Simulation summary

Crystal & Symmetry & System & expt. & Functional & Remark & Result \\
\hline
rhombohedral Pd$_{3}$AuSb$_{8}$ & R$\bar{3}$ & (0001)-oriented surface, 11.3 Å film & - & r2SCAN+SOC & doubtful: it includes the strain energy of another functional's geometry & surface energy 0.91 J/m2 \\
orthorhombic ordered Hf$_{0.5}$Zr$_{1.5}$N & Amm2 & (010)-oriented surface, 11.4 Å film & - & r2SCAN & - & surface energy 2.22 J/m2 \\
Sr3Fe3Si2NbO14 & P321 & Ge substituting for Si, 1 in 6 & - & r2SCAN & not the ground state & net spin moment of the cell 45 μB; largest spin moment on one atom 3.893 μB \\
tetragonal Hf$_{3}$Mn$_{2}$Fe & P4/mmm & - & - & SevenNet-l3i5 (machine-learned potential) & - & bulk modulus 153 GPa \\
TiNbC2 & P4/mmm & neutral Ti vacancy, 32-atom cell & - & r2SCAN & - & density of states within about 0.4 eV of the Fermi level 0.252 states/eV per atom \\
tetragonal CaLa$_{4}$Ag$_{5}$ & P4/mmm & (110)-oriented surface, 7.8 Å film & - & PBEsol & - & density of states within about 0.2 eV of the Fermi level 1.113 states/eV per atom \\
tetragonal Y$_{5}$NiAu$_{4}$ & P4/mmm & (101)-oriented surface, 6.9 Å film & - & PBEsol & - & density of states within about 0.2 eV of the Fermi level 0.804 states/eV per atom \\
wurtz-stannite MgCu$_{2}$SiSe$_{4}$ & - & beryllium incorporated on the copper sublattice (Be$_\text{Cu}$), 1 in 8 & - & r2SCAN & - & lattice constant a 7.953 Å; lattice constant b 6.749 Å; lattice constant c 6.528 Å; mean distance from the doped site to its 4 nearest neighbours 2.281 Å; change in volume per atom -0.301 % \\
monoclinic La$_{2}$AgF$_{8}$ & C2/m & calcium incorporated on the lanthanum sublattice (Ca$_\text{La}$), 1 in 6 & - & r2SCAN+SOC & - & density of states within about 0.4 eV of the Fermi level 0.202 states/eV per atom \\
rhombohedral AgInSe$_{2}$ & R$\bar{3}$m & nickel incorporated on the silver sublattice (Ni$_\text{Ag}$), 1 in 7 & - & PET-OMat-S (machine-learned potential) & - & substitution energy 0.60 eV \\
cubic SrMgLaIn & F$\bar{4}$3m & (110)-oriented surface, 11.2 Å film & - & r2SCAN+rVV10 & - & work function 3.25 eV \\
tetragonal ordered Sr$_{0.75}$Ca$_{0.25}$F$_{2}$ & I4/mmm & neutral vacant strontium site (Va$_\text{Sr}$) (site 2 of 2), 48-atom cell, from the pure elements & - & PBEsol & - & formation energy 13.90 eV \\
Mn2YGeSi & - & (100)-oriented slab, thickness ≈ 8 Å & - & HSE06 & - & density of states within about 0.2 eV of the Fermi level 0.375 states/eV per atom; spin polarisation near the Fermi level 16.46 %; largest spin moment on one atom 3.838 μB \\
SnSi6C & Cm & - & - & PET-OMat-S (machine-learned potential) & - & bulk modulus 90 GPa \\
monoclinic Ba$_{4}$PdSeI$_{2}$ & P2/m & neutral selenium-on-iodine antisite defect (Se$_\text{I}$) (site 1 of 2), 32-atom cell, from the pure elements & - & PET-OMAD-S (machine-learned potential) & - & formation energy -0.72 eV \\
SrAgBi & F-43m & (110) surface, 12.5 Å film & - & r2SCAN & - & mean distance to the nearest neighbour 3.006 Å; distance between the film's outermost nuclei 11.48 Å; shortest distance between two atoms 2.757 Å \\
LaScC & Pmmn & (010) surface, 13.7 Å film & - & vdW-DF3-opt1 & - & work function 2.92 eV \\
Ba2CdB2O6 & C2/m & (100) surface, 4.2 Å film & - & MACE-MPA-0 (machine-learned potential) & - & surface energy 0.77 J/m2 \\
monoclinic Ag$_{4}$Si & Cc & aluminum incorporated on the silicon sublattice (Al$_\text{Si}$), 1 in 6 & - & PBEsol & - & lattice constant a 7.655 Å; lattice constant b 7.654 Å; lattice constant c 5.717 Å; mean distance from the doped site to its 8 nearest neighbours 2.554 Å; change in volume per atom 0.088 % \\
triclinic RbNbI$_{4}$Cl$_{2}$ & P$\bar{1}$ & - & - & PBEsol & doubtful & electron effective mass 0.93 m_e \\
alpha-CaF$_{2}$ & - & cobalt incorporated on the calcium sublattice (Co$_\text{Ca}$), 1 in 8 & undoped CaF2 (Fm-3m): band gap = 12.0 eV & HSE06 & doubtful & calculated widest gap near the Fermi level 6.145 eV \\
Co2ZrGe2 & I4/mmm & (100) surface, 7.5 Å film & - & r2SCAN-L & doubtful: it includes the strain energy of another functional's geometry & surface energy 2.07 J/m2 \\
Hf2RuAu6 & C2/m & - & - & PBEsol & - & density of states within about 0.2 eV of the Fermi level 0.364 states/eV per atom \\
orthorhombic GaTaO$_{4}$ & Pbcn & - & - & r2SCAN & - & hole mass (harmonic mean over directions) 1.680 m_e \\